Calculated properties

| crystal | space group | method | formation energy [eV/atom] | experiment |
|---|---|---|---|---|
| K₂PdBr₄ (potassium tetrabromopalladate(II)) | #123 | DFT (r2SCAN) | -1.45 | formation enthalpy -938.1 kJ/mol (298.15 K, National Bureau of Standards selected thermochemical value) |
| ordered Al₀.₂₅In₀.₇₅Sb | #215 | PET-OMAD-S (machine-learned potential) | -0.08 | - |